Simulation summary

Q: What does r2SCAN+U+rVV10 give for triclinic FeAgCl6 (space group P-1)?
A: The magnetic moment per atom is 0.00 μB per atom.

Q: What does GGA-PBE give for tetragonal CrHS2 (space group I4_1md)?
A: The density is 2.96 g/cc, the energy relative to competing phases is 56 meV/atom and the E_coh is 3.59 eV/atom.

Q: What does GGA-PBE give for orthorhombic IrAuF7 (space group Imma)?
A: The magnetic moment per atom is 0.00 μB per atom.

Task: estimate the r²SCAN result for CsNa3Th2F12 (space group P3).
Answer: bulk elastic modulus 26 GPa

Q: What does r2SCAN+rVV10 give for tetragonal NiFeZr2Sb2 (space group I-42d)?
A: The density is 8.02 g/cc, the energy relative to competing phases is -43 meV/atom and the E_coh is 5.26 eV/atom.

Task: estimate the r2SCAN+rVV10 result for Na4Hg3O4 (space group P4/mmm).
Answer: V/N 16.3 Å3/atom

Q: What does HSE give for Ni2In-type BaH2?
A: The calculated min. direct gap is 3.73 eV.

Task: estimate the r²SCAN result for Zr3MoO8 (space group I-42m).
Answer: V/N 11.1 Å3/atom

Task: estimate the r²SCAN result for tetragonal TaCs3Te4 (space group P-42_1c).
Answer: ΔE_f -1.02 eV/atom

Task: estimate the G₀W₀@r2SCAN result for orthorhombic BPS4 (space group I222) (start: r²SCAN).
Answer: minimum direct band gap E_g (G0W0 on r2SCAN) 4.11 eV and difference between the direct and fundamental band gaps (G0W0 from r2SCAN) 0.20 eV
When BPS4 (alloy, Ibam) is measured, the band gap is 3.3 eV (UV-vis-NIR spectroscopy).

Q: What does r2SCAN+rVV10 give for Mn(OH)3 (space group Cc)?
A: The maximum local magnetic moment is 3.37 μB, the magnetisation μ_0M is 0.87 T and the magnitude of the spin polarisation P at the Fermi energy is 100 %.

Task: estimate the r²SCAN result for ScTaFe4 (space group F-43m).
Answer: V/N 13.9 Å3/atom

Task: estimate the HSE result for orthorhombic BeSrAs2 (space group Imm2).
Answer: calculated E_gap 0.51 eV

Task: estimate the r²SCAN result for D019 AlLa3.
Answer: density 5.95 g/cc, energy relative to competing phases -26 meV/atom, E_coh 4.11 eV/atom and density of states at the Fermi level 1.15 per eV per atom
Measurements on it find a density of 5.971 g/cm³ (hexagonal, X-ray density).

Task: estimate the r2SCAN+U fit to orders, Monte Carlo result for tetragonal Co2CsF7 (space group P4/mmm).
Answer: antiferromagnetic ordering temperature T_N by total-energy mapping 390 K

Task: estimate the r²SCAN result for orthorhombic SrCsF3 (space group Pnma).
Answer: calculated E_gap 7.26 eV

Task: estimate the r2SCAN+rVV10 result for tetragonal FeAgS2 (space group P-4m2).
Answer: density 4.62 g/cc and E_coh 3.96 eV/atom
In the lab, FeAgS2 (chalcopyrite, I-42d) shows a density of 4.53 g/cm³.

Q: What does r2SCAN+rVV10 give for orthorhombic SnPtTe (space group Pca2_1)?
A: The magnetic moment per atom is 0.00 μB per atom.

Task: estimate the HSE result for rhombohedral AlCrB2O6 (space group R-3).
Answer: V/N 8.2 Å3/atom

Q: What does GGA-PBE give for tetragonal VTa4Si3 (space group I4/mcm)?
A: The ΔE_f is -0.64 eV/atom.

Q: What does r²SCAN give for tetragonal RuGdSi (space group P4/nmm)?
A: The ΔE_f is -0.85 eV/atom.

Q: What does r2SCAN+rVV10 give for tetragonal Li5BO4 (space group I4_1/amd)?
A: The magnetic moment per atom is 0.00 μB per atom.

Task: estimate the r2SCAN+U result for triclinic MoWO6 (space group P-1).
Answer: density 5.84 g/cc and energy relative to competing phases 7 meV/atom

Task: estimate the r²SCAN result for hexagonal Ir3OsLi2 (space group P6_3/mmc).
Answer: modulus of rigidity (G) 87 GPa and Young modulus 225 GPa